Calculated properties

r2SCAN+rVV10 predicts that calcium sulfide (Ca4S3) (I-43d, no. 220) has a largest atomic moment of 0.18 μB, a magnetisation of 0.15 T, a size of the spin polarisation at Fermi level of 100 % and a lead of parallel spins over the best other order of 32 meV per magnetic atom.
r2SCAN gives thallium lead selenide (TlPb4Se5) (I4/mmm, no. 139) a formation energy of -0.6 eV per atom.
r2SCAN predicts that the (100) surface of FeIrO4 (I41md) has a surface energy of 1.2 J/m².
Boltzmann equation in PET-OMat, on a structure that the potential relaxed and DFT didn't predicts that MgCoSiO4 (Pnma, no. 62) (temperature: 300) has a mean lattice thermal conductivity at 300 K by the Boltzmann equation in a learned potential of 5.45 W/(m K), a lattice thermal conductivity in its best direction at 300 K by the Boltzmann equation in a learned potential of 6.65 W/(m K), a lattice thermal conductivity in its worst direction at 300 K by the Boltzmann equation in a learned potential of 3.47 W/(m K), a ratio of the best direction's lattice thermal conductivity to the worst's at 300 K by the Boltzmann equation in a learned potential of 1.91, a mean lattice thermal conductivity with one isotope of each element at 300 K by the Boltzmann equation in a learned potential of 5.48 W/(m K) and a mean width of the phonons, as a share of their frequency, at 300 K by the Boltzmann equation in a learned potential of 1.97 %.
r2SCAN predicts that intermetallic Pr2IrZn (P21/m, no. 11) has a plasma energy in r2SCAN of 3.60 eV, a resistivity at 300 K of a square wire 8 nm wide in r2SCAN of 59.6 μΩ cm, a phonon-limited resistivity at 77 K by Ziman's formula in r2SCAN of 12.82 μΩ cm, a Drude lifetime of the electrons at 300 K in r2SCAN of 6.3 fs, a rise of the phonon-limited resistivity with temperature at 300 K in r2SCAN of 0.343 % per K and a ratio of the highest to the lowest resistivity by direction of 1.83.
r2SCAN gives intermetallic ErNiSn(2 0 1) (Pnma, no. 62) (spin-paired calculation) a surface energy of 1.4 J/m².
the Boltzmann equation for a metal (r2SCAN, scaled by Ziman's formula, with PBEsol's spin-orbit correction) gives AuZnGa (F-43m) a phonon-limited resistivity at 77 K by Ziman's formula in r2SCAN, with any correction for spin-orbit coupling of 2.05 μΩ cm.
r2SCAN predicts that barium peroxide (Pa-3, no. 205) has an electronic permittivity of 3.25, a lowest optical vibration of -24 cm⁻¹ and a highest vibration at Γ, with the longitudinal shift of 873 cm⁻¹.
r2SCAN gives the (0 0 1) surface plane of sodium gallium sulfide (Na3GaS3) (P21/c, no. 14) a surface energy of 0.3 J/m².
HSE06 predicts that MgAs2O4 (P42/mbc) has a computed band gap of 4.2 eV.
r2SCAN predicts that AgMg2InSe4 (Cm) has a lattice thermal conductivity along a at 300 K by the Boltzmann equation in r2SCAN of 0.95 W/(m K), a lattice thermal conductivity along b at 300 K by the Boltzmann equation in r2SCAN of 1.69 W/(m K), a lattice thermal conductivity along c at 300 K by the Boltzmann equation in r2SCAN of 1.18 W/(m K), a free path beyond which half of the heat is carried at 300 K by the Boltzmann equation in r2SCAN of 8.0 nm, a mean lattice thermal conductivity with one isotope of each element at 300 K by the Boltzmann equation in r2SCAN of 1.29 W/(m K) and a share of the heat-carrying phonons' scattering that is by four-phonon collisions at 300 K by the Boltzmann equation in r2SCAN of 31.8 %.
HSE06 predicts that potassium tin telluride (K2SnTe5) (I4/mcm, no. 140) has a computed band gap of 1.0 eV.
r2SCAN+U predicts that lithium chromium vanadium oxide (Li3CrV4O8) (C2/m, no. 12) has a bulk modulus of 145 GPa.
r2SCAN predicts that Rb2AlH2F3 (Cmmm, no. 65) has a shear modulus of 16 GPa and a Young's modulus of 39 GPa.
r2SCAN+rVV10 predicts that C36 MgNi2 (P63/mmc, no. 194) has a volume of 13 Å³ per atom. As measured, MgNi2 (P63/mmc) has a volume of 13.29 Å³/atom (diffraction).
r2SCAN predicts that HfSb (P213) has a shear modulus of 61 GPa and a Young's modulus of 155 GPa.
HSE06 gives Cd3SbCl3 (Pm, no. 6) (carriers: both) a least vertical distance from the electrons' band to the next, near its edge, in HSE06 of 0.85 eV, a least vertical distance from the electrons' band to the next, near its edge, in HSE06, up to 5 eV of 0.85 eV, a hole mass in HSE06, in the lightest direction of 0.13 mₑ, a hole mass in HSE06, in the heaviest direction of 3.38 mₑ, a density-of-states mass of the holes in HSE06 of 0.88 mₑ and an assured density-of-states mass of the holes in HSE06 of 0.88 mₑ.
HSE06+TS (on r2SCAN+rVV10's structures) gives hafnium zirconium sulfide (HfZrS6) (Pm, no. 6) (scheme: MBD-FI, parts: layers) an exfoliation energy in HSE06+TS of 26.8 meV/Å².
r2SCAN predicts that lanthanum palladium phosphide (LaPdP) (P63/mmc, no. 194) has a density of 7.24 g/cm³, an energy above competing phases of -82 meV/atom, a cohesive energy of 5.25 eV/atom and a states at Fermi level of 0.16 per eV per atom.
r2SCAN predicts that CrB-type VB (Cmcm) (wavelength: 633, thickness: 10) has a yellowness b* of 1, a chroma C* of 5, a share of sunlight that a flat surface absorbs of 43 %, a transmittance of daylight through a film 10 nm thick of 26 %, a width of the hyperbolic range of photon energy of 0.00 eV and a contrast of the reflectance between polarisations at 633 nm of 6 points.
r2SCAN+rVV10 gives SmP3O9 (C2221) a formation energy of -2.8 eV per atom.
r2SCAN+rVV10 predicts that the (0 4 1) surface plane of tantalum telluride (TaTe5) (Cmcm, no. 63) has a surface energy of 0.2 J/m².
Boltzmann equation in the hybrid HSE06 predicts that La2SnTe (C2/c) (remark: without scattering by electrons; metallic, and in good metals electrons carry most of the heat; the lattice part leaves out scattering by electrons, so may be too high) has a ratio of the best direction's lattice thermal conductivity to the worst's at 300 K by the Boltzmann equation in HSE06 of 1.16, a lattice thermal conductivity in its worst direction at 300 K by the Boltzmann equation in HSE06 of 12.14 W/(m K), a mean lattice thermal conductivity at 300 K by the Boltzmann equation in HSE06 of 13.20 W/(m K) and a mean lattice thermal conductivity in HSE06 at 300 K in grains of 20 nm of 4.5 W/(m K).
r2SCAN gives CdAlAsSe (Pca21, no. 29) an electronic permittivity of 7.27, a lowest optical vibration at Γ of 45 cm⁻¹, a highest vibration at Γ, with the longitudinal shift of 384 cm⁻¹ and a mean frequency of the polar vibrations of 165 cm⁻¹.
r2SCAN gives indium gallium arsenide (In2GaAs3) (I-4m2, no. 119) a density of 5.47 g/cm³, an energy above competing phases of 22 meV/atom and a cohesive energy of 3.10 eV/atom.
r2SCAN gives strontium gallium oxide (Sr3Ga2O6) (Cmce, no. 64) an electronic permittivity of 3.39, a lowest optical vibration at Γ of -148 cm⁻¹ and a highest vibration at Γ, with the longitudinal shift of 804 cm⁻¹.
r2SCAN gives intermetallic Ca6AuGa (P21/m, no. 11) a largest atomic moment of 0.04 μB, a magnetisation of 0.03 T and a size of the spin polarisation at Fermi level of 20 %.
r2SCAN gives Ti5Ru (C2/m) a shear modulus of 68 GPa and a Young's modulus of 176 GPa.
PBEsol gives Ni6Si2B (P-62m, no. 189) a volume of 10 Å³ per atom. Measurements on it find a volume of 10.38 Å³/atom (diffraction).
Boltzmann equation in r2SCAN+rVV10 predicts that barium tin phosphide (Ba3Sn2P4) (P21/c, no. 14) has a share of the lattice thermal conductivity that is tunnelling between modes at 300 K by the Boltzmann equation in r2SCAN of 7.99 %, a ratio of the best direction's lattice thermal conductivity to the worst's at 300 K by the Boltzmann equation in r2SCAN of 1.48, a lattice thermal conductivity in its worst direction at 300 K by the Boltzmann equation in r2SCAN of 2.02 W/(m K), a mean width of the phonons, as a share of their frequency, at 300 K by the Boltzmann equation in r2SCAN of 1.26 % and a mean lattice thermal conductivity at 300 K by the Boltzmann equation in r2SCAN of 2.47 W/(m K).
r2SCAN predicts that LaTiSbO6 (P312, no. 149) has a formation energy of -2.8 eV per atom.
r2SCANh predicts that silver zinc gallium selenide (AgZn2GaSe4) (I-4, no. 82) has an electronic permittivity of 6.62, a lowest optical vibration at Γ of 51 cm⁻¹ and a highest vibration at Γ, with the longitudinal shift of 267 cm⁻¹.